Simulation summary

When SrAgGa3 in I4mm is calculated with SCAN+rVV10, the cell volume per atom is 20.8 Å3/atom. When BaB₂GeO₆ in R3̄ is calculated with DFT (PBEsol), the computed lowest direct band-gap energy E_dir is 4.561 eV. As measured, Sr2CoO3Cl (P4/nmm) has a volume of 15.57 Å³/atom (diffraction). We ran r2SCAN meta-GGA on Sr2CoO3Cl in P4/nmm (spins alternating (100) planes) (remark: doubtful: the run may have ended in a false, metastable or unconverged electronic or spin state) and found that its cell volume per atom is 15.5 Å3/atom. We ran DFT (PBEsol) on PrAgAl3 in I4mm (+1.5% biaxial strain in the (100) plane) and found that its net magnetic moment μ is 0.44 μ_B/atom. When Sr₂LuFeO₆ in Fm3̄m (biaxially strained by +1% in the (001) plane) is calculated with TM (remark: not the ground state), the computed Eg is 0.31 eV. We ran HSE06 hybrid DFT on Pb₃Sn₂HgSe₆ in C2/m and found that its softest optical mode frequency at q = 0 (negative if unstable) is -39.63 cm⁻¹. When LaFeSe₃ in Pnma (↑↓↑↓ spin stacking of (001) planes) is calculated with r2SCAN meta-GGA, the mass density is 6.018 g cm⁻³ and the average nearest-neighbor distance ⟨dNN⟩ is 2.637 Å. When LiNbWO6 in P-421m is calculated with DFT-LDA, the harmonic average of the effective mass of holes over crystal directions is 2.558 m_e. When NiGa₂ in P4/mmm is calculated with SCAN (remark: doubtful: it includes the strain energy of another functional's geometry), the formation energy is -0.30 eV atom⁻¹. We ran vdW-DF-C09 on Cd₂GeO₄ in I4/mmm (remark: doubtful) and found that its harmonic average of the effective mass of holes over crystal directions is 2.672 m_e. We ran HSE06+D3(BJ) on SnZrV₂Se₈ in P2/m (P = 1 GPa) and found that its largest atomic spin magnetic moment is 1.421 μ_B. Experiment gives Cu2GeTe3 (phase not stated) a formation enthalpy of -92 kJ/mol (298 K, EMF). When Cu2GeTe3 in Cm is calculated with SOGGA11 (remark: doubtful: it includes the strain energy of another functional's geometry), the formation energy is -0.03 eV atom⁻¹.